First-principles data

With vdW-DF-cx, we obtain for hcp Ho a bulk modulus of 44 GPa. Measurements on Ho (P63/mmc) find a bulk modulus of 39.7 GPa (298 K, isothermal).

With DFT-HSE06, we obtain for hexagonal Na$_3$Sb (P6$_3$/mmc) a calculated least direct gap of 1.00 eV. Measurements on it find a band gap of 1.1 eV (hexagonal, Na3As type, n-type).

Calculations on V$_2$AlC MAX phase with r2SCAN+D3 yield a longitudinal speed of sound of 8.75 km/s, a transverse speed of sound of 5.34 km/s and a Debye temperature of 774 K. Measurements on it find a longitudinal speed of sound of 7.989 km/s (polycrystal, ultrasonic speeds of sound), a transverse speed of sound of 4913 m/s (211 MAX phase) and a Debye temperature of 658 K (211 MAX phase, calorimetric).

With HSE06+D3, we obtain for zinc blende CuCl (F$\bar{4}$3m) an electronic permittivity of 3.78. In experiments on it, the electronic permittivity is 3.61.

Calculations on cubic perovskite BaTiO$_3$ with LAK yield a formation energy of -3.39 eV/atom. As measured, BaTiO3 (P4mm) has a formation enthalpy of -1659.8 kJ/mol, or -3.4405 eV/atom (298 K).

With TASK, we obtain for tetragonal BiOBr (using the r2SCAN-rVV10 relaxed structure) a calculated band gap of 3.37 eV. In the lab, it shows an optical gap of 2.84 eV (Tauc plot).

With r2SCAN+D3, we obtain for Ti2AlN (P63/mmc) a lattice constant a of 2.960 Å and a lattice constant c of 13.549 Å. Experiment gives Ti2AlN (P63/mmc) a = 2.999, c = 13.65 Å.

Calculations on ZrO$_2$ (P4$_2$/nmc) with B3LYP yield a volume of 11.6 Å³/atom. As measured, it has a volume of 11.16 Å³/atom (diffraction).

Calculations on GdIr2 (Fd-3m) with DFT (LDA) yield a lattice constant a of 7.460 Å. When it is measured, a = 7.55 Å (C15 Cu2Mg type).

With TASK, we obtain for In$_2$BP$_3$O$_{12}$ (P6$_3$/m) (at the r²SCAN equilibrium geometry) a calculated least direct gap of 6.27 eV.

With AM05, we obtain for NaCl-type YbS a bulk modulus of 69 GPa. In the lab, YbS (Fm-3m) shows a bulk modulus of 72 GPa (298 K).

Calculations on BaTm$_2$CuO$_5$ (Pnma) with B3LYP (remark: 4f levels left out) yield a calculated least direct gap of 3.67 eV.

With revPBE, we obtain for MAX-phase Ti$_2$GeC a volume of 13.7 Å³/atom.

With DFT-PBE, we obtain for marcasite-type RuP$_2$ (Pnnm) a lattice constant a of 5.140 Å. Experimentally, RuP2 (Pnnm) has a = 5.117, b = 5.891, c = 2.871 Å (diffraction, on the paper's own axes).

Calculations on monoclinic Li2ZrO3 (C2/c) with BEEF-vdW yield a formation energy of -2.77 eV/atom. As measured, Li2ZrO3 (C2/c) has a formation enthalpy of -3.044 eV/atom (298 K, Kubaschewski's thermochemical tables).

Calculations on chalcopyrite CdSnP2 (I-42d) (on the r2SCAN+rVV10 structure) with r2SCAN+rVV10 with independent particles and HSE06's gap, where absorption reaches 1 per μm yield a calculated optical gap of 1.32 eV. Measurements on it find a band gap of 1.17 eV (chalcopyrite).